[BLYP] orthorhombic osmium diboride [Pmmn, orthorhombic]: elastic constant C33 = 650 GPa, elastic constant C44 = 156 GPa, elastic constant C66 = 177 GPa
[AM05] carobbiite (potassium fluoride): elastic constant C33 = 58.3 GPa, elastic constant C44 = 14.2 GPa, elastic constant C66 = 14.2 GPa [measured: C44 = 12.32 GPa (cubic, single crystal, 295 K)]
[GGA-PBE] cubic diamond (carbon): elastic constant C33 = 1051 GPa, elastic constant C44 = 558 GPa, elastic constant C66 = 558 GPa [measured: C44 = 576 GPa (cubic, single crystal)]
[HSE06+D3] NaCl-type lithium iodide: elastic constant C33 = 50.3 GPa, elastic constant C44 = 18.7 GPa, elastic constant C66 = 18.7 GPa [measured: C44 = 13.5 GPa (300 K)]
[BLYP] orthorhombic lead hafnium oxide [Pbam, orthorhombic]: elastic constant C33 = 220 GPa, elastic constant C44 = 69.7 GPa, elastic constant C66 = 68.4 GPa
[r²SCAN+D3] CsCl-type LaAg [Pm-3m]: elastic constant C33 = 74.1 GPa, elastic constant C44 = 24.0 GPa, elastic constant C66 = 24.0 GPa [measured: C44 = 20.9 GPa (270 K, elastic constant measurement)]
[rev-vdW-DF2] rock-salt strontium monoxide: elastic constant C33 = 183 GPa, elastic constant C44 = 53.8 GPa, elastic constant C66 = 53.8 GPa [measured: C44 = 59 GPa (cubic, single crystal, 300 K)]
[r²SCAN+rVV10] rock-salt zirconium(IV) carbide [Fm-3m, cubic]: elastic constant C33 = 484 GPa, elastic constant C44 = 166 GPa, elastic constant C66 = 166 GPa [measured: C44 = 159.3 GPa (cubic, single crystal, 298 K)]
[r²SCAN+rVV10] Fe4O5 [Cmcm]: elastic constant C33 = 303 GPa, elastic constant C44 = 77.0 GPa, elastic constant C66 = 91.1 GPa
[r²SCAN+rVV10] perovskite potassium trifluoronickelate: elastic constant C33 = 182 GPa, elastic constant C44 = 39.5 GPa, elastic constant C66 = 39.5 GPa
[r²SCAN+rVV10] half-Heusler CoHfSb: elastic constant C33 = 310 GPa, elastic constant C44 = 82.4 GPa, elastic constant C66 = 82.4 GPa
[HSE06+D3] rock-salt terbium(III) nitride: elastic constant C33 = 390 GPa, elastic constant C44 = 132 GPa, elastic constant C66 = 132 GPa
[optB86b-vdW] InZr2C MAX phase: elastic constant C33 = 225 GPa, elastic constant C44 = 76.5 GPa, elastic constant C66 = 96.3 GPa
[r²SCAN0] monoclinic diarsenic tritelluride: elastic constant C33 = 30.0 GPa, elastic constant C44 = 21.7 GPa, elastic constant C66 = 6.9 GPa
[HSEsol] cubic barium difluoride: elastic constant C33 = 99.5 GPa, elastic constant C44 = 27.8 GPa, elastic constant C66 = 27.8 GPa [measured: C44 = 25.68 GPa (single crystal, 298 K)]
[AM05] rock-salt baria [Fm-3m, cubic]: elastic constant C33 = 125 GPa, elastic constant C44 = 35.3 GPa, elastic constant C66 = 35.3 GPa [measured: C44 = 34 GPa (NaCl structure)]